First-principles data

MoTaNb2C2 [P3m1] by DFT (PBEsol) → energy of formation -0.5 eV per atom
BaRhZn2 [R3m] by SCAN (remark: doubtful: it includes the strain energy of another functional's geometry) → energy of formation -0.4 eV per atom
rhombohedral BaSr2Mn2O8 (barium strontium manganese oxide) [R3m, no. 160] by HSE06 hybrid DFT → energy of formation -2.2 eV per atom
hexagonal V4GePN2 [P-6m2, no. 187] by r2SCAN+rVV10 → energy of formation -0.9 eV per atom
GaVO4 [I-4] by r2SCAN meta-GGA → energy of formation -2.3 eV per atom
cubic intermetallic ZrFe4Au [F-43m, no. 216] by MACE-MPA-0 (machine-learned potential) → energy of formation -0.2 eV per atom
monoclinic Sr2Y2O5 (strontium yttrium oxide) [C2/m, no. 12] by MACE-MPA-0 (machine-learned potential) → energy of formation -3.3 eV per atom
orthorhombic CsKAgSb (cesium potassium silver antimonide) [Ama2, no. 40] by vdW-DF3-opt2 → energy of formation -0.4 eV per atom
tetragonal intermetallic Hf10ZnCd [I4/mmm, no. 139] by vdW-DF3-opt1 → energy of formation 0.0 eV per atom
trigonal RbKAg2Te2 (rubidium potassium silver telluride) [P-3m1, no. 164] by vdW-DF3-opt2 → energy of formation -0.6 eV per atom
hexagonal molybdenum ditelluride [P6_3mc, no. 186] by DFT-LDA (remark: doubtful: it includes the strain energy of another functional's geometry) → energy of formation -0.3 eV per atom [measured: MoTe2 (P21/m): formation enthalpy = -84 kJ/mol (powder, 298.15 K, quoted from O'Hare and Hope)]
tetragonal intermetallic Ni2CuAl [P4/mmm, no. 123] by MS-B86bl → energy of formation -0.4 eV per atom [measured: Ni2CuAl (alloy, Pm-3m): formation enthalpy = -155.6 kJ/mol (high-temperature direct reaction calorimetry)]
LaCu4Pd [F-43m] by TM → energy of formation -0.2 eV per atom
orthorhombic CaZnGa2Si (calcium zinc gallium silicide) [Imm2, no. 44] by r2SCAN meta-GGA → energy of formation -0.4 eV per atom
Sr2FeO3 [Immm] by DFT-LDA → energy of formation -2.8 eV per atom
orthorhombic intermetallic W3Ru [Immm, no. 71] by SevenNet-l3i5 (machine-learned potential) → energy of formation 0.1 eV per atom